Simulation summary

According to BLYP, SbBa3 (Fm-3m) has a formation enthalpy of -0.40 eV per atom.
According to DFT (PBE), HfSi2GeO8 (Cm) has a V/N of 10.7 Å³/atom.
At the BLYP level, Y2PICl2 (Pmmm) (at the lattice parameters of Y2PBrCl2) shows a N(E) within ~0.2 eV of EF of 0.243 states/eV per atom.
At the r2SCAN+SOC level, beta-mercuric sulfide shows a V/N of 26.0 Å³/atom. In experiments on it, the volume is 25.05 Å³/atom (diffraction).